First-principles data

Crystal; Space group; Case; Functional; Remark; Result; expt.
trigonal CsGeSbI6; #149; -; DFT-PBEsol; -; mean atomic volume 48.4 Å^3/atom; -
orthorhombic MnFePtNi5; #38; [100] axis strained uniaxially by +3%; DFT-HSE06; -; "DOS within ~0.2 eV of E_F 0.144 states/eV per atom; near-E_F spin polarization 24.41 %; highest spin moment of any atom 3.940 μ_B"; -
ScLuO3; R-3c; -; DFT-PBEsol; -; electron effective mass 0.62 m₀; -
Ta4Ir5Sb5; I-4; -; revM11; -; calculated bandgap 6.06 eV; -
C10H4Cl2N2S; P-1; at 1.5 GPa; DFT-r2SCAN; doubtful; electron effective mass 2.19 m₀; -
cubic AlYAg2; #225; -; DFT-PBEsol; -; E_form -0.37 eV atom⁻¹; -
pyrochlore-type scandium pyrosilicate; -; -; B3LYP; -; calculated bandgap 5.89 eV; -
CrSi; P213; +3% biaxial strain in the (111) plane; DFT-r2SCAN; doubtful: the average over energy may be far from the value at the Fermi level itself, and can even change the other way; DOS within ~0.2 eV of E_F 1.032 states/eV per atom; -
Cs2AgSnBr5Cl; I4mm; -; HSE03; -; calculated bandgap 0.00 eV; -
triclinic Ag2CdGeS3Te; #1; -; DFT-HSE06; -; "crystal density 5.123 g/cm^3; mean nearest-neighbour distance 2.397 Å; a 7.120 Å; lattice constant b 7.274 Å; lattice parameter c 8.241 Å"; -
hexagonal Rb2NaP; #194; -; BLYP+D3(BJ); without LO-TO splitting; highest phonon wavenumber at q = 0 (without LO–TO splitting) 192 cm-1; -
ZrSSe; P63mc; -; r²SCAN+rVV10; -; incompressibility 35 GPa; -
orthorhombic TiNbRh6In4; #65; -; PET-MAD-S 1.6 (machine-learned potential); doubtful: it relaxed to a cell whose proportions differ from the given one's by over 8%; mean atomic volume 16.3 Å^3/atom; -
monoclinic SbOI3; #12; -; rev-vdW-DF2; -; E_form -0.62 eV atom⁻¹; -
orthorhombic MnFe4Pt3Ni4; #47; -; PBEsol+SOC; -; magnetic moment 1.52 μ_B/atom; -
orthorhombic La2FeSn; #62; -; DFT-PBEsol; -; E_form -0.40 eV atom⁻¹; -
laitakarite (Bi4Se3); #166; (10-10) plane strained biaxially by -1%; HSE06+D3(BJ); -; mean atomic volume 28.4 Å^3/atom; unstrained Bi4Se3 (R-3m): volume 30.08 Å³/atom (diffraction)
orthorhombic ZrRuSi; #44; -; LAK; doubtful: it includes the strain energy of another functional's geometry; energy relative to the Pnma phase 285.2 meV atom⁻¹; -
C7Cl5N; Pc; -; PET-MAD-S 1.6+D3(BJ) (machine-learned potential); -; mean atomic volume 18.4 Å^3/atom; -
orthorhombic VCrAs2; #26; -; DFT-r2SCAN; -; "a 3.306 Å; lattice constant b 6.152 Å; lattice parameter c 5.710 Å; crystal density 7.227 g/cm^3; mean nearest-neighbour distance 2.396 Å"; -
Tl4CdHgSi2S8; P-42m; -; MVS; -; electron effective mass 0.39 m₀; -
tetragonal Fe4CoPd2Ni; #123; -; DFT-PBEsol; -; "DOS within ~0.2 eV of E_F 0.850 states/eV per atom; near-E_F spin polarization -58.36 %; highest spin moment of any atom 2.690 μ_B; magnetocrystalline anisotropy energy (positive for an easy axis) 0.034 meV atom⁻¹; MAE per unit volume (positive for easy-axis anisotropy) 0.448 MJ/m³; local orbital moment on the most magnetic species 0.057 μ_B"; -
hexagonal Sc3Rh2Ag3; #189; -; DFT-PBEsol; -; DOS within ~0.2 eV of E_F 0.567 states/eV per atom; -
trigonal Cs2Li4WO6; #164; -; DFT-HSE06; -; calculated lowest direct bandgap 4.611 eV; -